Calculated properties

ordered AlAs0.25P0.75 in #215, +1.5% isotropic strain within the (111) plane
functional: PBEsol
cell volume per atom: 22 Å^3/atom

CsPbSnBr5 in #69
functional: PET-MAD-S 1.6 (machine-learned potential)
cell volume per atom: 36 Å^3/atom

ordered CdI1.5Cl0.5 in #166, +1.6% isotropic strain within the (0001) plane
functional: PET-OMAD-S+D3(BJ) (machine-learned potential)
cell volume per atom: 31 Å^3/atom

ordered Co2Si0.25Ge0.75 in #44, under 16 GPa pressure
functional: LDA
cell volume per atom: 10 Å^3/atom

zinc-blende FeO
functional: LDA
remark: not the ground state
cell volume per atom: 11 Å^3/atom
observed: FeO (R-3m): volume 10.04 Å³/atom (12 K, diffraction)

CuF2 in #61, uniaxial [100] strain of -0.5%
functional: r2SCAN+rVV10
cell volume per atom: 11 Å^3/atom
observed: unstrained CuF2 (P21/c): volume 11.45 Å³/atom (diffraction)

PdHgPb4 in #97, uniaxial [001] strain of -2%
functional: PET-OMat-S (machine-learned potential)
cell volume per atom: 27 Å^3/atom

ordered Sn0.25Ge0.75 in #164, +1.6% isotropic strain within the (0001) plane
functional: PBEsol
cell volume per atom: 26 Å^3/atom

YScInN3 in #156
functional: PBEsol
cell volume per atom: 13 Å^3/atom

VFe3N in #123, -0.5% isotropic strain within the (110) plane
functional: MACE-MPA-0 (machine-learned potential)
cell volume per atom: 11 Å^3/atom

monoclinic HfO2 in P21/c
functional: PBE+rVV10L
cell volume per atom: 12 Å^3/atom
observed: volume 11.53 Å³/atom (diffraction)

high quartz (SiO2)
functional: PBE
cell volume per atom: 14 Å^3/atom
observed: volume 13.23 Å³/atom (diffraction)